Computed values

Formula; Space group; System; measured; Functional; Remark; Result
Ta₆NiAs₂; P6̄2m; -; -; LDA; -; density of states within about 0.2 eV of the Fermi level 0.796 states/eV per atom
CuGaTe2; Pm; -; -; rev-vdW-DF2; -; volume 25.8 Å³/atom
Mn₂CoIn; F4̄3m; +3.6% (001) biaxial strain; -; LDA (VWN); doubtful; computed band gap 0.00 eV
gold(III) chloride; P2₁/c; +2% (001) biaxial strain; -; MACE-MPA-0+D3(BJ) (machine-learned potential); -; "energy relative to the unstrained cell 1.022 meV/atom; mean in-plane stress, positive in tension 0.268 GPa"
ω-titanium; -; uniaxial strain ε = -0.5% along [0001]; unstrained Ti (P63/mmc): volume 17.66 Å³/atom (diffraction); PET-OMat-S (machine-learned potential); -; volume 17.1 Å³/atom
AlB2-type CrB2; P6/mmm; -; -; PET-OMat-S (machine-learned potential); -; lowest optical phonon at the zone centre (negative if imaginary) 398.5 cm⁻¹
Nb₃B₄; Immm; -; -; PBEsol+DMFT; -; "largest lasting moment of a d shell in the paramagnet 0.056 μB; largest instantaneous moment of a d shell 1.683 μB; mass enhancement of the quasiparticles 1.065"
CuCdAlTe₃; Cm; -; -; PBEsol; -; "lattice constant a 14.42 Å; lattice constant b 4.343 Å; lattice constant c 6.184 Å; density 5.556 g/cm³; mean distance to the nearest neighbour 2.602 Å; β of the conventional cell 115.3 °"
VTe2; P63mc; +2.25% biaxial strain in the (0001) plane; -; rev-vdW-DF2; -; "spin polarisation near the Fermi level 26.90 %; largest spin moment on one atom 0.988 μB; energy relative to the unstrained cell 4.971 meV/atom; mean in-plane stress, positive in tension 1.351 GPa"
C10H14MgN4O8; P-1; at 2 GPa; -; OFR2; doubtful; hole mass (harmonic mean over directions) 7.569 m_e
ZrPt2Ga; P42/mmc; -; -; HSE06; -; volume 16.6 Å³/atom
TiPt₃Al₅; Imm2; -; -; LAK; -; density of states within about 0.2 eV of the Fermi level 0.535 states/eV per atom
InAl2N2Sb; P3m1; -; -; r²SCAN+rVV10; -; "lattice constant a 3.232 Å; lattice constant c 11.80 Å; density 4.953 g/cm³; mean distance to the nearest neighbour 2.074 Å"
nickel dioxide; P6₃mc; -; -; HISS; -; computed smallest direct gap 3.337 eV
BaPt₂P; I4₁/amd; -; -; HSE06; -; computed band gap 0.00 eV
BeZnSe₂; Cm; uniaxial strain ε = +1.6% along [010]; -; MS2; -; computed smallest direct gap 2.869 eV
Na₂LiCa₆N₃Se₃; C2/m; -1.5% (100) biaxial strain; -; HSE06; -; computed band gap 1.69 eV
ZrCoNi₂Al₄; P4/mmm; using the TiCoNi₂Al₄ cell parameters; -; r²SCAN; -; density of states within about 0.2 eV of the Fermi level 0.439 states/eV per atom
Zr₂PtPd₃Si₄; P4̄m2; -; -; PET-OMat-S (machine-learned potential); -; volume 16.2 Å³/atom
Hf3Nb3Pt2; Pmm2; -; -; r²SCAN+SOC; -; volume 18.2 Å³/atom
layered LiCrO2; R-3m; -1.6% uniaxial strain along [0001]; -; PBEsol; not the ground state; lowest optical phonon at the zone centre (negative if imaginary) 245.0 cm⁻¹
Ti₃Ru₂Ir; I4/mmm; I4/mmm atomic arrangement with 56% mixed pairs; -; r²SCAN; -; "density of states within about 0.4 eV of the Fermi level 0.861 states/eV per atom; energy relative to the P4/mmm order -4.900 meV/atom"
Ru₄Rh₂NiAl₇; C2/m; -; -; LDA; doubtful: it includes the strain energy of another functional's geometry; energy of formation -0.83 eV/atom
V₁₁Fe; Immm; -; -; PBEsol; -; volume 12.6 Å³/atom
Ir3Pb4; R-3m; on the lattice of Ir3Sn4; -; r²SCAN; -; "mean distance to the nearest neighbour 2.684 Å; mean distance from the Pb site to its first shell of neighbours 2.818 Å"
PtGeO; Pca2₁; -; -; MACE-MPA-0 (machine-learned potential); without LO-TO splitting; top optical phonon 459 cm-1
YAu₂Al₂; I4/mmm; -; -; r²SCAN; -; volume 19.7 Å³/atom
argyrodite Li₆PO₅Br; -; +1.5% (001) biaxial strain; -; SevenNet-0 (machine-learned potential); -; volume 11.6 Å³/atom
PbAs₂S₄; R3̄m; -; PbAs2S4 (sartorite, P21/c): density 5.1 g/cm³ (directly measured, natural mineral); r²SCAN+rVV10; -; "density 5.285 g/cm³; mean distance to the nearest neighbour 2.623 Å; lattice constant a 3.744 Å; lattice constant c 37.68 Å; mean distance from the As site to its 6 nearest neighbours 2.610 Å"
Zr4ZnCdN; P-1; -; -; r²SCAN; -; energy of formation -0.71 eV/atom
Hg₅STe₄; Imm2; -; -; PBEsol; -; "density 7.873 g/cm³; mean distance to the nearest neighbour 2.707 Å; lattice constant a 4.531 Å; lattice constant b 22.64 Å; lattice constant c 6.354 Å; mean distance from the Hg site to its 4 nearest neighbours 2.771 Å"
Pb₂HfNbO₆; P4/mmm; -; -; OFR2; doubtful; density of states within about 0.2 eV of the Fermi level 0.421 states/eV per atom